Simulation summary

cubic CdSe in F-43m, No. 216, +2.4% biaxial strain in the (111) plane / rSCAN / calculated smallest direct gap 0.847 eV; vs experiment: unstrained CdSe (zincblende, F-43m): band gap = 1.7 eV (300 K)
hexagonal LiO in P63/mmc, -1.5% biaxial strain in the (11-20) plane / HSE06@PBE / calculated smallest direct gap 4.519 eV; vs experiment: unstrained LiO (P63/mmc): optical gap = 3.0 eV (powder, 295 K, UV/Vis diffuse reflectance)
B1 CaSe / hybrid DFT (HSE06) / calculated smallest direct gap 4.094 eV; vs experiment: smallest direct gap = 4.9 eV (NaCl type, single crystal, 2 K, direct gap at X point)
fluorite CeO2, +2% uniaxial strain along [111] / hybrid DFT (HSE06) / calculated smallest direct gap 3.719 eV; vs experiment: unstrained CeO2 (cubic fluorite, Fm-3m): smallest direct gap = 3.27 eV (powder, UV-vis absorption)
trigonal Ga2BP3 in P3m1, No. 156 / DFT (r2SCAN) / calculated smallest direct gap 1.095 eV
trigonal ScInAlN3 in P3m1, No. 156 / DFT (LDA) / calculated smallest direct gap 2.142 eV
rhombohedral NaAsCO in R3m, No. 160 / hybrid DFT (HSE06) / calculated smallest direct gap 3.868 eV
wurtzite ZnS in P6_3mc, No. 186, -2% biaxial strain in the (11-20) plane / DFT-PBEsol / calculated smallest direct gap 2.221 eV; vs experiment: unstrained ZnS (2H, P63mc): band gap = 3.91 eV (2 K, gap at Gamma)
GaBP2 in R3m, +3% biaxial strain in the (0001) plane / PBE0@PBE / calculated smallest direct gap 2.440 eV
LiI in P63mc / DFT (LDA) / calculated smallest direct gap 4.327 eV; vs experiment: LiI (P63mc): optical gap = 6.12 eV (film, exciton spectrum)
Mg2SiO4 in Fd-3m, at 5 GPa / DFT-PBEsol / calculated smallest direct gap 5.204 eV; vs experiment: Mg2SiO4 (forsterite, Pnma) at ambient pressure: band gap = 8.7 eV (300 K, normal-incidence specular reflectance)
zinc-blende AlAs in F-43m, No. 216 / GW (G0W0 from PBEsol) / calculated smallest direct gap 2.893 eV; vs experiment: smallest direct gap = 2.95 eV (zincblende, 300 K)
β-cristobalite SiO2 in I-42d, No. 122 / DFT (r2SCAN) / calculated smallest direct gap 6.529 eV; vs experiment: SiO2 (P42/mnm): optical gap = 8.75 eV (single crystal, 290 K, optical absorption threshold)
BN in F-43m, +1.2% uniaxial strain along [110] / GW (G0W0 from PBE) / calculated smallest direct gap 10.82 eV; vs experiment: BN (hexagonal (h-BN), P63/mmc): smallest direct gap = 6.4 eV (film, 300 K, photocurrent spectroscopy)
cubic CdF2 / r2SCAN0 / calculated smallest direct gap 6.976 eV; vs experiment: smallest direct gap = 8.4 eV
cubic AlSb in F-43m, No. 216, +3% uniaxial strain along [110], other dimensions held / GW (G0W0 from PBE) / calculated smallest direct gap 1.955 eV; vs experiment: unstrained AlSb (F-43m): smallest direct gap = 2.3 eV